[GGA-PBE] WVO4 (Cmmm), -0.5% uniaxial strain along [010]: net magnetic moment μ = 0.35 μB/atom
[GGA-PBEsol] BaCaSn2O6 (No. 38): ΔEf = -2.24 eV per atom
[PBE+U] LiLuCr2O6 (No. 31): net magnetic moment μ = 0.40 μB/atom
[r²SCAN] ordered Al0.25Ga0.75N (No. 156): directional harmonic mean hole mass ⟨1/mh*⟩⁻¹ = 0.569 m0
[GGA-PBE] Ca3Ag3P2Sb (No. 174): theoretical bandgap energy = 0.00 eV
[MACE-MPA-0 (machine-learned potential)] Sr2SI2 (No. 72): lowest q = 0 optical phonon frequency ν_opt (minus sign if imaginary) = -26.24 1/cm
[GGA-PBEsol] GeSi2N4 (No. 74), [010]–[001] shear strain: +2.25%: static k value = 14.1
[GGA-PBEsol] bcc Ta, under 6 GPa pressure: atomic volume = 17.2 A^3/atom; vs measured: Ta (Im-3m) at ambient pressure: volume = 18.01 Å³/atom (diffraction)
[GGA-PBE] SnSe2, two-dimensional (2D) nanosheet, uniaxially strained in-plane by +1.2%, normal to a shortest lattice vector: valence band maximum below the vacuum level = 6.05 eV
[PET-OMat-S+D3(BJ) (machine-learned potential)] WMoS3Se (No. 156), -4.5% uniaxial deformation along [0001], cell otherwise fixed: total energy per atom referenced to zero strain = 8.511 meV per atom, uniaxial normal stress (compression negative) = -3.772 GPa
[r²SCAN] TaSnS3Se, two-dimensional (2D) nanosheet, under an in-plane biaxial strain of +1%: mean NN distance = 2.493 Å, out-of-plane distance between the outermost atoms = 2.935 Å, shortest Ta–X distance (X in the first shell) = 2.360 Å, longest Ta–neighbour distance in the first coordination sphere = 2.674 Å
[r²SCAN] Nd2NiO4 (No. 139) (remark: not the ground state; doubtful: it includes the strain energy of another functional's geometry): ΔEf = -2.89 eV per atom
[PET-MAD-S 1.6 (machine-learned potential)] SnAl2 (Immm): G_Hill = 11.85 GPa, polycrystalline Young's modulus (Hill) = 33.47 GPa, ν_VRH = 0.412, polycrystalline longitudinal sound velocity = 4.038 km/s, transverse elastic wave velocity in the polycrystal = 1.565 km/s, ΘD (elastic) = 195.4 K
[PET-OMAD-S (machine-learned potential)] NbAs (No. 109), lattice parameters set to NbP values: C44 = 84.06 GPa, ν_VRH = 0.338, polycrystalline longitudinal sound velocity = 6.455 km/s, transverse elastic wave velocity in the polycrystal = 3.192 km/s, ΘD (elastic) = 427.2 K; vs measured: unstrained NbAs (Weyl semimetal phase, I41md): Debye temperature = 450 K (single crystal, calorimetric, thermal relaxation calorimetry)
[SevenNet-l3i5 (machine-learned potential)] Li4RuIrO6 (No. 5) (remark: without LO-TO splitting): top zone-centre optical mode = 558 1/cm
[GGA-PBE] Ni2GeSi (P21), -2.4% biaxial strain in the (001) plane, other dimensions held: DOS within ~0.2 eV of EF = 0.345 states/eV per atom
[optB88-vdW] ZrVC2 (No. 166): atomic volume = 11.0 A^3/atom
[GGA-PBEsol] SnSi11 (No. 115), biaxially strained by +1% in the (001) plane: a = 3.945 Å, c lattice constant = 16.45 Å, ρ_calc = 2.774 g cm⁻³, mean NN distance = 2.388 Å, shortest Si–X distance (X in the first shell) = 2.368 Å, longest Si–neighbour distance in the first coordination sphere = 2.541 Å
[SevenNet-l3i5 (machine-learned potential)] Ga3PSb2 (No. 44): atomic volume = 26.3 A^3/atom
[PBE+D3] ordered ZnSe0.25Te0.75 (No. 121): effective mass of electrons = 0.09 m0
[optB88-vdW] Ta2O5 (C2/m), -1.5% biaxial strain in the (001) plane: atomic volume = 13.2 A^3/atom; vs measured: unstrained Ta2O5 (Pmmm): volume = 12.73 Å³/atom (diffraction)
[GGA-PBE] AgCu2Al (Imm2): DOS within ~0.4 eV of EF = 0.283 states/eV per atom
[GGA-PBEsol] C14 ZrMn2 (No. 194), AFM, alternating (11-20) planes: DOS within ~0.4 eV of EF = 1.396 states/eV per atom, largest atomic spin magnetic moment = 0.018 μB, total energy relative to the ferromagnetically initialized calculation = 2.59 meV per Mn atom
[SevenNet-l3i5 (machine-learned potential)] InGa4AlSb6 (P3m1): C44 = 13.83 GPa, ν_VRH = 0.289, empirically estimated Vickers hardness = 2.462 GPa, polycrystalline longitudinal sound velocity = 3.275 km/s, transverse elastic wave velocity in the polycrystal = 1.784 km/s, ΘD (elastic) = 188.4 K